HSE06 run on GeTaV (010) surface (Pnma), 6.8 Å film finished: calculated band gap Eg = 0.0 eV
TASK run on GePt2SiZr2 (R3m) finished: calculated band gap Eg = 1.6 eV
MGGAC run on hafnium disulfide (R-3m), 2D form, 3 layers finished: calculated band gap Eg = 1.8 eV [experimental value: bulk HfS2 (1T, CdI2-type, P-3m1): band gap = 1.99 eV (300 K, optical absorption)]
HSE06 run on La2Ni2Ga (C2/c) finished: calculated band gap Eg = 0.0 eV